Computed values

barium lanthanum zinc telluride (BaLa₂ZnTe₅) in I4/mcm by r2SCAN → lowest ω_opt(Γ) (< 0 if imaginary) 34.28 cm^-1
Hf-Ir-Cu compound HfIr₂Cu in P4/mmm by LDA → lowest ω_opt(Γ) (< 0 if imaginary) 118.5 cm^-1
BaCu2Sn2 in C2/m by r2SCAN → lowest ω_opt(Γ) (< 0 if imaginary) 77.59 cm^-1
B1 CaO, +1.6% uniaxial strain along [110] by r2SCAN+D3(BJ) → lowest ω_opt(Γ) (< 0 if imaginary) 277.4 cm^-1, one-third of the trace of the high-frequency dielectric tensor 3.526, static refractive index n(0) averaged over directions 1.878; vs lab value: unstrained CaO (Fm-3m): refractive index 1.837 (at 600 nm); unstrained CaO (NaCl type, Fm-3m): electronic permittivity 3.28
Ga4 S5 Se3 in P1, +2.4% biaxial strain in the (001) plane by PBEsol → lowest ω_opt(Γ) (< 0 if imaginary) 49.21 cm^-1
As4 Cd1 In2 Si1 in I4̄2m by PET-OMAD-S (machine-learned potential) → lowest ω_opt(Γ) (< 0 if imaginary) 44.28 cm^-1, average κL at 300 K 7.350 W m⁻¹ K⁻¹, κph(300 K) perpendicular to the c axis 7.599 W m⁻¹ K⁻¹, c-axis lattice thermal conductivity at 300 K 6.851 W m⁻¹ K⁻¹, average lattice thermal conductivity of the isotopically pure crystal at 300 K 7.418 W m⁻¹ K⁻¹
Ag-Al compound Ag₄Al in Immm, at 10 GPa by r2SCAN → lowest ω_opt(Γ) (< 0 if imaginary) 68.56 cm^-1
titanium sulfide (TiS) in P6̄m2 by HSE06 → lowest ω_opt(Γ) (< 0 if imaginary) 340.0 cm^-1
BeCu2BrCl3 in Cm, -2.4% biaxial strain in the (010) plane, other dimensions held by PBEsol → lowest ω_opt(Γ) (< 0 if imaginary) 55.16 cm^-1
Pb6 S1 Se5 in C2/m, +1% biaxial strain in the (100) plane by GFN1-xTB (tight binding) → lowest ω_opt(Γ) (< 0 if imaginary) -78.65 cm^-1
potassium sulfide (KS) in Immm by PBEsol (remark: doubtful: it relaxed to a cell whose proportions differ from the given one's by over 8%) → lowest ω_opt(Γ) (< 0 if imaginary) 96.95 cm^-1, one-third of the trace of the high-frequency dielectric tensor 2.970, static refractive index n(0) averaged over directions 1.723
S3 Se1 V1 W1 in P3m1, +1% biaxial strain in the (0001) plane by r2SCAN+D3(BJ) → lowest ω_opt(Γ) (< 0 if imaginary) 30.37 cm^-1
Bi2O2Se in I4/mmm, +1% biaxial strain in the (100) plane by r2SCAN → lowest ω_opt(Γ) (< 0 if imaginary) -30.97 cm^-1
cesium potassium palladium germanide (CsKPdGe₂) in P6̄m2 by HSE06 → lowest ω_opt(Γ) (< 0 if imaginary) 19.31 cm^-1
calcium tin arsenide (CaSnAs₂) in I4̄2d by r2SCAN → lowest ω_opt(Γ) (< 0 if imaginary) 65.62 cm^-1
As2 Ga2 In5 P5 in R3m, -0.75% biaxial strain in the (0001) plane by r2SCAN → lowest ω_opt(Γ) (< 0 if imaginary) 30.80 cm^-1
Ge3 Si5 in R3m by LDA → lowest ω_opt(Γ) (< 0 if imaginary) 61.84 cm^-1
GaBP2 in P-4m2 by PBEsol → lowest ω_opt(Γ) (< 0 if imaginary) 161.9 cm^-1, average κL at 300 K 78.33 W m⁻¹ K⁻¹, κph(300 K) perpendicular to the c axis 87.34 W m⁻¹ K⁻¹, c-axis lattice thermal conductivity at 300 K 60.32 W m⁻¹ K⁻¹, average lattice thermal conductivity of the isotopically pure crystal at 300 K 85.77 W m⁻¹ K⁻¹
InSbO4 in C2/m by r2SCAN → lowest ω_opt(Γ) (< 0 if imaginary) 81.65 cm^-1, one-third of the trace of the high-frequency dielectric tensor 3.757, static refractive index n(0) averaged over directions 1.938
CuAuAl2S4 in I-4 by PBEsol → lowest ω_opt(Γ) (< 0 if imaginary) 23.34 cm^-1
tantalum arsenide (Ta₃As) in Pm3̄n, on the lattice of V3As by r2SCAN → lowest ω_opt(Γ) (< 0 if imaginary) 159.4 cm^-1
cubic perovskite CsCaBr₃ in Pm3̄m, +0.5% uniaxial strain along [001] by PBEsol → lowest ω_opt(Γ) (< 0 if imaginary) 28.68 cm^-1
scandium gallium nitride (Sc₅GaN₆) in Pmmm by r2SCAN → lowest ω_opt(Γ) (< 0 if imaginary) 42.20 cm^-1
Hg3 Mg1 Se1 Te3 in R3m by r2SCAN → lowest ω_opt(Γ) (< 0 if imaginary) 15.88 cm^-1
TlMgGaCl6 in P312, on the lattice of TlMgInCl6 by r2SCAN → lowest ω_opt(Γ) (< 0 if imaginary) 33.88 cm^-1, one-third of the trace of the high-frequency dielectric tensor 2.954, static refractive index n(0) averaged over directions 1.719, refractive index difference ne − no -0.009
lead cadmium tin sulfide (Pb₂CdSn₂S₅) in R3̄m by LDA → lowest ω_opt(Γ) (< 0 if imaginary) 40.69 cm^-1
InGaAlN3 in P3m1 by r2SCAN → lowest ω_opt(Γ) (< 0 if imaginary) 90.94 cm^-1, average κL at 300 K 79.20 W m⁻¹ K⁻¹, κph(300 K) perpendicular to the c axis 93.78 W m⁻¹ K⁻¹, c-axis lattice thermal conductivity at 300 K 50.04 W m⁻¹ K⁻¹, average lattice thermal conductivity of the isotopically pure crystal at 300 K 83.84 W m⁻¹ K⁻¹
strontium titanium zirconium oxide (Sr₃Ti₂ZrO₉) in P3̄m1, +2.4% biaxial strain in the (0001) plane, other dimensions held by r2SCAN → lowest ω_opt(Γ) (< 0 if imaginary) -131.7 cm^-1, one-third of the trace of the high-frequency dielectric tensor 5.115, static refractive index n(0) averaged over directions 2.262, refractive index difference ne − no -0.024
barium gold lead telluride (BaAu₂PbTe₄) in I222 by PET-MAD-S 1.6 (machine-learned potential) → lowest ω_opt(Γ) (< 0 if imaginary) 17.90 cm^-1
cesium lithium arsenide (Cs₃Li₃As₂) in R3̄m by LDA → lowest ω_opt(Γ) (< 0 if imaginary) 37.16 cm^-1, one-third of the trace of the high-frequency dielectric tensor 6.476, static refractive index n(0) averaged over directions 2.545
LuRhF6 in R-3 by PBEsol (remark: doubtful: two programs disagree under PBEsol) → lowest ω_opt(Γ) (< 0 if imaginary) 97.15 cm^-1, refractive index difference ne − no 0.038
Rb3CdH5 in I4/mcm by MACE-MPA-0 (machine-learned potential) → lowest ω_opt(Γ) (< 0 if imaginary) 40.32 cm^-1